compound & space group & system & experiment & method & remark & magnetic moment per atom [μ_B/atom] \\
\hline
rhombohedral VSTe & R-3m & - & - & rVV10 & doubtful & 0.38 \\
Fe2AlGa3 & C2 & - & - & r2SCAN+rVV10 & - & 0.55 \\
hexagonal LaCoZn & P-6m2 & on the lattice of LaIrZn & - & WC & - & 0.00 \\
NbRu2Fe & I4/mmm & - & - & r2SCAN & - & 1.19 \\
tetragonal MnCoAl4 & P4/mmm & - & - & LDA & - & 0.20 \\
hexagonal GdNiAs & P6_3/mmc & on the lattice of LaNiAs & - & OFR2 & - & 2.38 \\
Ta2Ga5Co & C222 & - & - & PBEsol & doubtful: it relaxed to a cell whose proportions differ from the given one's by over 8% & 0.10 \\
MgVO3 & Cmcm & -0.8% biaxial strain in the (100) plane & - & LDA & - & 0.20 \\
triclinic copper selenite & P-1 & at 2 GPa & CuSeO3 (Pnma) at ambient pressure: saturation moment per atom = 0.16 μB (powder, SQUID magnetometry in 1 T) & HSE03 & not the ground state & 0.20 \\
hexagonal FeNiP & P-62m & - & - & LDA+SOC & - & 0.40 \\
orthorhombic Mn2STe & Pmn2_1 & at 1.5 GPa & - & MS1 & - & 2.50 \\
hexagonal FeNi5 & P-6m2 & - & - & r2SCAN & - & 1.03 \\